1. rhombohedral TlAlSSe in R3m, no. 160, +2.25% biaxial strain parallel to (0001): PET-OMat-S (machine-learned potential) lowest optical phonon at the zone centre (negative if imaginary) 37.77 cm⁻¹
2. trigonal Ge<sub>3</sub>Si in P3m1, no. 156, -1.2% biaxial strain parallel to (0001): Tersoff (force field) volume 22 Å³/atom
3. zinc oxide: revPBE+D3 calculated smallest direct gap 1.085 eV; vs experimental value: band gap = 3.4 eV
4. orthorhombic MnFeB<sub>2</sub> in Pmc2<sub>1</sub>, no. 26: RPBE calculated band gap 0.0 eV
5. monoclinic lithium niobate in P2<sub>1</sub>/c, no. 14, [100] axis strained uniaxially by -2.25%: GGA-PBEsol longest distance from Li to its first shell of neighbours 2.230 Å, mean transverse strain 0.522 %
6. trigonal Ta<sub>2</sub>WPtSe<sub>8</sub> in P3m1, no. 156: r²SCAN (remark: doubtful: it includes the strain energy of another functional's geometry) formation energy -0.6 eV/atom
7. Sb<sub>3</sub>InSe<sub>2</sub>Te<sub>4</sub>, nanosheet, uniaxially strained in-plane by -0.75%, normal to a shortest lattice vector: GGA-PBE transverse strain in the plane 0.168 %
8. hexagonal NiAgCu<sub>2</sub>In<sub>2</sub> in P-6m2, no. 187, P = 1.5 GPa: GGA-PBE volume 16 Å³/atom
9. monoclinic MnCoAs<sub>4</sub> in P2/m, no. 10, +2% biaxial strain parallel to (001): GGA-PBEsol density of states within about 0.2 eV of the Fermi level 0.492 states/eV per atom, spin polarisation near the Fermi level -63.00 %, largest spin moment on one atom 0.699 μB, energy relative to the unstrained cell 12.55 meV/atom, mean in-plane stress, positive in tension 6.345 GPa
10. monteponite (cadmium oxide): GGA-PBEsol shear modulus (Hill average) 48.26 GPa, Young's modulus (Hill average) 130.4 GPa, elastic constant C11 214.7 GPa, elastic constant C12 111.8 GPa, elastic constant C44 46.26 GPa, Poisson's ratio (Hill average) 0.351
11. rutile hafnium oxide: GGA-PBEsol (remark: doubtful) density 9.286 g/cm³; vs experimental value: HfO2 (tetragonal, P42/nmc): density = 10.01 g/cm³ (theoretical density)
12. tetragonal BST50 in P4/mmm, no. 123, +1.2% biaxial strain parallel to (100): CHGNet 0.3.0 (machine-learned potential) energy relative to the unstrained cell 3.030 meV/atom, mean in-plane stress, positive in tension 3.170 GPa
13. trigonal Cd<sub>2</sub>Mg<sub>2</sub>S<sub>3</sub>Te in P3m1, no. 156: optB88-vdW hole mass (harmonic mean over directions) 0.302 m_e
14. tetragonal TiHfCN in P4/mmm, no. 123: GGA-PBE bulk modulus 258 GPa
15. monoclinic Nd<sub>6</sub>Ni<sub>2</sub>Si<sub>3</sub> in Pm, no. 6: GGA-PBE formation energy -0.5 eV/atom
16. hexagonal WMoS<sub>2</sub>Te<sub>2</sub> in P-6m2, no. 187: rVV10 bulk modulus 50 GPa
17. hexagonal Al<sub>5</sub>C<sub>3</sub>As in P6<sub>3</sub>mc, no. 186: PET-MAD-S 1.6 (machine-learned potential) volume 14 Å³/atom
18. rutile MgF2 in P42/mnm, -1.6% biaxial strain in the (001) plane: CHGNet 0.3.0 (machine-learned potential) energy relative to the unstrained cell 2.862 meV/atom, mean in-plane stress, positive in tension -2.667 GPa
19. alpha-PbO2-type tin dioxide: GGA-PBEsol volume 12 Å³/atom; vs experimental value: SnO2 (P42/mnm): volume = 11.92 Å³/atom (diffraction)
20. AgCu2AuSn2 in I4mm: PET-MAD-S 1.6 (machine-learned potential) (remark: without LO-TO splitting) highest zone-center phonon frequency 178 cm-1
21. WNbSi2 in Pmc21: MACE-MPA-0 (machine-learned potential) bulk modulus 207 GPa
22. ε-indium sulfide, biaxially strained by +3% in the (11-20) plane, cell otherwise fixed: HSE06@PBE (remark: doubtful: the step to a band edge, which was taken from another method's bands, may not hold here) calculated smallest direct gap 1.125 eV; vs experimental value: unstrained In2S3 (β, I41/amd): smallest direct gap = 2.03 eV (300 K, optical)
23. hexagonal AlBNP in P-6m2, no. 187: PBE+D3(BJ) formation energy -0.5 eV/atom
24. RbBiF4 in R-3m, on the lattice of KBiF4: LDA lowest optical phonon at the zone centre (negative if imaginary) 44.73 cm⁻¹
25. NaCrSe2 in R-3m, +2% biaxial strain in the (0001) plane: PW91 largest spin moment on one atom 3.332 μB, energy relative to the unstrained cell 5.630 meV/atom, mean in-plane stress, positive in tension 2.058 GPa; vs experimental value: unstrained NaCrSe2 (R-3m): ordered moment = 2.36 μB (for Cr, powder neutron diffraction)
26. tetragonal PZT 50/50 in I4mm, no. 107, -1.6% biaxial strain parallel to (001): r²SCAN (remark: doubtful) mean in-plane stress, positive in tension -2.842 GPa
27. monoclinic aluminum chloride in C2/m, no. 12, -2% biaxial strain parallel to (001): PBE+D3(BJ) static dielectric constant 5
28. trigonal Cd<sub>4</sub>Se<sub>3</sub>Te in P3m1, no. 156, -2.4% biaxial strain parallel to (0001): GGA-PBE strain normal to the (0001) plane 2.093 %
29. B2 RuAl in Pm-3m: r²SCAN elastic constant C44 136.7 GPa, Poisson's ratio (Hill average) 0.274, longitudinal speed of sound in a polycrystal 6.880 km/s, transverse speed of sound in a polycrystal 3.838 km/s, elastic Debye temperature 537.6 K; vs experimental value: Poisson's ratio = 0.28 (polycrystal, experimental column of Table 8)
30. orthorhombic ZrTaSi<sub>2</sub> in Pmmm, no. 47: GGA-PBEsol volume 16 Å³/atom
31. monoclinic Pt<sub>5</sub>RuGe<sub>2</sub>Si in Pm, no. 6, +1% biaxial strain parallel to (100): GGA-PBEsol density of states within about 0.2 eV of the Fermi level 0.525 states/eV per atom
32. MnSeO4 in Cmcm, spins ferromagnetic: r²SCAN largest spin moment on one atom 4.556 μB; vs experimental value: MnSeO4 (α, NiSO4 type, Cmcm): ordered moment = 4.76 μB (for Mn, 5 K, neutron diffraction)